Calculated properties

Q: What does DD-RSH-CAM give for Cs2CdGeO4 (I-4)?
A: The computed smallest direct gap is 5.865 eV.

Q: What does HSE06@PBE give for KCNTe (Pbcm)?
A: The computed smallest direct gap is 3.664 eV.

Task: estimate the PBEsol+U result for HfO2 (Fm-3m) (keeping the AmO2 lattice).
Answer: computed smallest direct gap 3.178 eV
Experiment gives unstrained HfO2 (phase not stated) a smallest direct gap of 5.9 eV.

Task: estimate the DFT-HSE06 result for YTaN2O (Pmc21) (at 20 GPa).
Answer: computed smallest direct gap 2.363 eV and hole mass (harmonic mean over directions) 0.625 m_e
When YTaN2O (alloy, Pnma) at ambient pressure is measured, the band gap is 2.1 eV (diffuse reflectance).

Q: What does HSE06+D3(BJ) give for C20H10N2 (P-1) (at 4.5 GPa)?
A: The computed smallest direct gap is 1.177 eV and the hole mass (harmonic mean over directions) is 1.941 m_e.

Task: estimate the HSE12 result for RbTlZn2P2 (P-3m1).
Answer: computed smallest direct gap 1.809 eV

Q: What does DD-r2SCANH give for LiTlTiF6 (P312) (+1.5% isotropic strain within the (0001) plane)?
A: The computed smallest direct gap is 7.455 eV.

Q: What does rVV10 give for C2H3P (Cmc21) (at a pressure of 3 GPa)?
A: The computed smallest direct gap is 2.603 eV.

Task: estimate the DD-r2SCANH result for ScAl3N4 (R3m) (-0.75% isotropic strain within the (11-20) plane).
Answer: computed smallest direct gap 5.099 eV

Task: estimate the ωB97X result for ZrS2I2 (P-1) (+1% isotropic strain within the (001) plane).
Answer: computed smallest direct gap 6.841 eV

Task: estimate the DFT (LDA) result for BaSrHfS4 (Cmmm) (+1% isotropic strain within the (001) plane).
Answer: computed smallest direct gap 0.629 eV

Q: What does AM05 give for Sr4MgO5 (I4/m)?
A: The computed smallest direct gap is 3.580 eV.

Task: estimate the r2SCAN+D3(BJ) result for W3SSe5 (Cm).
Answer: computed smallest direct gap 1.728 eV

Task: estimate the HSE06+D3 result for C4H16B5NO11 (P1).
Answer: computed smallest direct gap 7.222 eV

Q: What does DFT-HSE06 give for MgCd2Te3 (Cc) (+0.5% uniaxial strain along [010])?
A: The computed smallest direct gap is 2.069 eV, the hole mass (harmonic mean over directions) is 0.299 m_e, the energy relative to the unstrained cell is 0.089 meV/atom and the uniaxial stress, positive in tension is 0.199 GPa.

Q: What does mTASK give for W2Mo2Se3Te5 (Cm) (at a pressure of 8 GPa)?
A: The computed smallest direct gap is 1.175 eV.